Calculated properties

rVV10 gives CdI2-type SnSe₂ (remark: doubtful: two programs disagree under rVV10) a mean κ_lat (T = 300 K) of 3.817 W m-1 K-1, a κ_L along the c axis at 300 K of 0.962 W m-1 K-1 and an average κ_L at 300 K (isotopically pure) of 3.866 W m-1 K-1. Experimentally, it has a thermal conductivity of 6.9 W/(m K) (single crystal, in the basal plane, 300 K, laser flash) and a thermal conductivity of 0.9 W/(m K) (single crystal, along c, 300 K, laser flash).

PET-OMat-S (machine-learned potential) gives half-Heusler LuNiSb [F4̄3m] a mean κ_lat (T = 300 K) of 10.75 W m-1 K-1 and an average κ_L at 300 K (isotopically pure) of 10.94 W m-1 K-1. Experimentally, it has a thermal conductivity of 5.9 W/(m K) (polycrystal, 300 K, less the electrons' part, laser flash).

PET-OMAD-S (machine-learned potential) gives MgZn₂Te₃ [P4̄m2] a mean κ_lat (T = 300 K) of 9.964 W m-1 K-1, a lattice thermal conductivity perpendicular to the c axis at 300 K of 11.04 W m-1 K-1, a κ_L along the c axis at 300 K of 7.806 W m-1 K-1 and an average κ_L at 300 K (isotopically pure) of 10.29 W m-1 K-1.

PET-OMat-S (machine-learned potential) gives zinc blende AlN a mean κ_lat (T = 300 K) of 268.8 W m-1 K-1 and an average κ_L at 300 K (isotopically pure) of 269.2 W m-1 K-1. Experiment gives AlN (2H, P63mc) a thermal conductivity of 2.85 W/(cm K), or 285 W/(m K).

PET-MAD-S 1.6+D3(BJ) (machine-learned potential) predicts that 3R-MoSe₂ (-0.8% axial strain in the [0001] direction) has a mean κ_lat (T = 300 K) of 40.87 W m-1 K-1, a lattice thermal conductivity perpendicular to the c axis at 300 K of 60.02 W m-1 K-1, a κ_L along the c axis at 300 K of 2.572 W m-1 K-1 and an average κ_L at 300 K (isotopically pure) of 45.38 W m-1 K-1. Experimentally, unstrained MoSe2 (P63/mmc) has a thermal conductivity of 2.5 W/(m K) (along c, 295 K, time-domain thermoreflectance) and a thermal conductivity of 30 W/(m K) (in the basal plane, 295 K, frequency-domain magneto-optical Kerr effect).

DFT-PBEsol predicts that zinc-blende SiGe [F-43m] has a mean κ_lat (T = 300 K) of 112.6 W m-1 K-1 and an average κ_L at 300 K (isotopically pure) of 156.1 W m-1 K-1.

PET-OMat-S+D3(BJ) (machine-learned potential) gives Li12SbAs3 [Pm-3m] (remark: doubtful) a mean κ_lat (T = 300 K) of 2.861 W m-1 K-1 and an average κ_L at 300 K (isotopically pure) of 2.881 W m-1 K-1.

DFT-PBEsol gives Cd₂SeS [P4̄m2] (SL with (m, n) = (2, 2)) (remark: doubtful: the k-mesh, or the interpolation on it, may be too coarse) a mean κ_lat (T = 300 K) of 7.766 W m-1 K-1, a κ_L along the c axis at 300 K of 7.356 W m-1 K-1 and an average κ_L at 300 K (isotopically pure) of 7.947 W m-1 K-1.

DFT-PBEsol gives CdHg₂Zn₂S₅ [R3m] (remark: doubtful: two programs disagree under PBEsol) a mean κ_lat (T = 300 K) of 1.847 W m-1 K-1, a κ_L along the c axis at 300 K of 0.844 W m-1 K-1 and an average κ_L at 300 K (isotopically pure) of 1.877 W m-1 K-1.

DFT (r2SCAN) predicts that MgZnO₂ [I4₁/amd] has a mean κ_lat (T = 300 K) of 16.33 W m-1 K-1, a lattice thermal conductivity perpendicular to the c axis at 300 K of 16.84 W m-1 K-1, a κ_L along the c axis at 300 K of 15.33 W m-1 K-1 and an average κ_L at 300 K (isotopically pure) of 16.56 W m-1 K-1.

PET-OMat-S (machine-learned potential) gives Sc₄Au₄Sn₃Ge [P4̄3m] a mean κ_lat (T = 300 K) of 7.322 W m-1 K-1 and an average κ_L at 300 K (isotopically pure) of 7.355 W m-1 K-1.

PET-MAD-S 1.6 (machine-learned potential) predicts that MgCdZnO₃ [P3m1] (biaxially strained by -1% in the (0001) plane) has a mean κ_lat (T = 300 K) of 18.40 W m-1 K-1, a lattice thermal conductivity perpendicular to the c axis at 300 K of 22.98 W m-1 K-1, a κ_L along the c axis at 300 K of 9.222 W m-1 K-1 and an average κ_L at 300 K (isotopically pure) of 19.71 W m-1 K-1.

PET-OMAD-S (machine-learned potential) gives rhombohedral KNbO3 [R3m] a mean κ_lat (T = 300 K) of 8.312 W m-1 K-1, a lattice thermal conductivity perpendicular to the c axis at 300 K of 8.614 W m-1 K-1, a κ_L along the c axis at 300 K of 7.711 W m-1 K-1 and an average κ_L at 300 K (isotopically pure) of 8.355 W m-1 K-1. As measured, KNbO3 (orthorhombic, Amm2) has a thermal conductivity of 4 W/(m K).

DFT (r2SCAN) predicts that Hf₃SnO₈ [P4̄3m] (remark: doubtful) has a mean κ_lat (T = 300 K) of 3.724 W m-1 K-1 and an average κ_L at 300 K (isotopically pure) of 3.731 W m-1 K-1.

DFT-PBEsol predicts that zinc blende MgSe has a mean κ_lat (T = 300 K) of 18.40 W m-1 K-1 and an average κ_L at 300 K (isotopically pure) of 19.69 W m-1 K-1.

PET-MAD-S 1.6 (machine-learned potential) gives InAlN₂ [P4̄m2] (external pressure of 1.5 GPa) (remark: doubtful) a mean κ_lat (T = 300 K) of 117.4 W m-1 K-1, a lattice thermal conductivity perpendicular to the c axis at 300 K of 133.0 W m-1 K-1, a κ_L along the c axis at 300 K of 86.13 W m-1 K-1 and an average κ_L at 300 K (isotopically pure) of 118.9 W m-1 K-1.

PET-OMat-S (machine-learned potential) gives cadmoselite (CdSe) a mean κ_lat (T = 300 K) of 8.551 W m-1 K-1, a lattice thermal conductivity perpendicular to the c axis at 300 K of 8.343 W m-1 K-1, a κ_L along the c axis at 300 K of 8.968 W m-1 K-1 and an average κ_L at 300 K (isotopically pure) of 8.725 W m-1 K-1. Measurements on CdSe (P63mc) find a thermal conductivity of 9 W/(m K) (295 K), a thermal conductivity of 6.2 W/(m K) (hexagonal, point group 6mm, single crystal, in the basal plane, 293 K) and a thermal conductivity of 6.9 W/(m K) (hexagonal, single crystal, along c, undoped).

PET-OMat-S (machine-learned potential) predicts that SrAl₂C₂ [P3̄m1] (biaxially strained by +0.5% in the (0001) plane) has a mean κ_lat (T = 300 K) of 17.18 W m-1 K-1, a lattice thermal conductivity perpendicular to the c axis at 300 K of 20.47 W m-1 K-1, a κ_L along the c axis at 300 K of 10.59 W m-1 K-1 and an average κ_L at 300 K (isotopically pure) of 17.37 W m-1 K-1.

DFT (r2SCAN) gives Sr₂MoWO₈ [I4̄] a mean κ_lat (T = 300 K) of 3.042 W m-1 K-1, a lattice thermal conductivity perpendicular to the c axis at 300 K of 3.165 W m-1 K-1, a κ_L along the c axis at 300 K of 2.795 W m-1 K-1 and an average κ_L at 300 K (isotopically pure) of 3.063 W m-1 K-1.

PET-OMAD-S+D3(BJ) (machine-learned potential) gives hexagonal CsMgCl₃ a mean κ_lat (T = 300 K) of 1.537 W m-1 K-1, a lattice thermal conductivity perpendicular to the c axis at 300 K of 0.615 W m-1 K-1, a κ_L along the c axis at 300 K of 3.382 W m-1 K-1 and an average κ_L at 300 K (isotopically pure) of 1.574 W m-1 K-1.

DFT (r2SCAN) predicts that MgZn₂O₃ [Immm] has a mean κ_lat (T = 300 K) of 12.56 W m-1 K-1 and an average κ_L at 300 K (isotopically pure) of 12.75 W m-1 K-1.

DFT-PBEsol predicts that 3C-SiC has a mean κ_lat (T = 300 K) of 476.6 W m-1 K-1 and an average κ_L at 300 K (isotopically pure) of 556.1 W m-1 K-1. Experiment gives SiC (F-43m) a thermal conductivity of 4.9 W/(cm K), or 490 W/(m K) (β).

PET-OMAD-S (machine-learned potential) predicts that Ga₂Al₃N₅ [I4/mmm] (external pressure of 4 GPa) has a mean κ_lat (T = 300 K) of 25.45 W m-1 K-1, a lattice thermal conductivity perpendicular to the c axis at 300 K of 27.66 W m-1 K-1 and an average κ_L at 300 K (isotopically pure) of 25.59 W m-1 K-1.

PET-MAD-S 1.6 (machine-learned potential) gives Y₂O₂Te [I4/mmm] (external pressure of 10 GPa) a mean κ_lat (T = 300 K) of 20.80 W m-1 K-1, a lattice thermal conductivity perpendicular to the c axis at 300 K of 25.25 W m-1 K-1, a κ_L along the c axis at 300 K of 11.91 W m-1 K-1 and an average κ_L at 300 K (isotopically pure) of 21.66 W m-1 K-1.

DFT-PBEsol predicts that BeZn₅Te₆ [P3m1] (remark: doubtful) has a mean κ_lat (T = 300 K) of 14.97 W m-1 K-1, a lattice thermal conductivity perpendicular to the c axis at 300 K of 16.19 W m-1 K-1 and an average κ_L at 300 K (isotopically pure) of 15.57 W m-1 K-1.

PET-OMAD-S (machine-learned potential) predicts that antifluorite K₂O [Fm3̄m] has a mean κ_lat (T = 300 K) of 2.942 W m-1 K-1 and an average κ_L at 300 K (isotopically pure) of 2.950 W m-1 K-1.

PET-MAD-S 1.6 (machine-learned potential) gives GaAl₆BN₈ [F4̄3m] (external pressure of 3 GPa) a mean κ_lat (T = 300 K) of 47.71 W m-1 K-1 and an average κ_L at 300 K (isotopically pure) of 49.10 W m-1 K-1.

PET-OMat-S (machine-learned potential) gives B₃As₂Sb [Imm2] (biaxially strained by +1.2% in the (010) plane) a mean κ_lat (T = 300 K) of 217.3 W m-1 K-1 and an average κ_L at 300 K (isotopically pure) of 256.8 W m-1 K-1.

DFT-PBEsol gives Ba3ZrSn2O9 [P-3m1] (remark: doubtful: two programs disagree under PBEsol) a mean κ_lat (T = 300 K) of 4.746 W m-1 K-1, a lattice thermal conductivity perpendicular to the c axis at 300 K of 4.842 W m-1 K-1, a κ_L along the c axis at 300 K of 4.552 W m-1 K-1 and an average κ_L at 300 K (isotopically pure) of 4.771 W m-1 K-1.

PET-OMAD-S (machine-learned potential) gives BiCuSeO [P4/nmm] (external pressure of 12 GPa) a mean κ_lat (T = 300 K) of 4.055 W m-1 K-1, a lattice thermal conductivity perpendicular to the c axis at 300 K of 4.746 W m-1 K-1, a κ_L along the c axis at 300 K of 2.672 W m-1 K-1 and an average κ_L at 300 K (isotopically pure) of 4.069 W m-1 K-1. As measured, BiCuSeO (P4/nmm) has a thermal conductivity of 0.9 W/(m K) (298 K, total, undoped) and a thermal conductivity of 0.52 W/(m K) (298 K, lattice part, undoped). As measured, BiCuSeO (P4/nmm) at ambient pressure has a thermal conductivity of 1.3 W/(m K) (polycrystal, 97.5% dense, 295 K, less the electrons' part, laser flash with Debye-model heat capacity).

PET-OMat-S (machine-learned potential) gives antifluorite Li₂O a mean κ_lat (T = 300 K) of 19.88 W m-1 K-1 and an average κ_L at 300 K (isotopically pure) of 20.57 W m-1 K-1.

PET-OMAD-S (machine-learned potential) gives hexagonal diamond Si [P6₃/mmc] (biaxially strained by -3% in the (101̄0) plane) a mean κ_lat (T = 300 K) of 89.83 W m-1 K-1, a lattice thermal conductivity perpendicular to the c axis at 300 K of 91.40 W m-1 K-1, a κ_L along the c axis at 300 K of 86.68 W m-1 K-1 and an average κ_L at 300 K (isotopically pure) of 94.82 W m-1 K-1. In experiments on unstrained Si (diamond cubic, Fd-3m), the thermal conductivity is 150 W/(m K) (300 K). In experiments on unstrained Si (diamond, Fd-3m), the thermal conductivity is 149 W/(m K) (298 K) and the thermal conductivity is 1.48 W/(cm K) (300 K).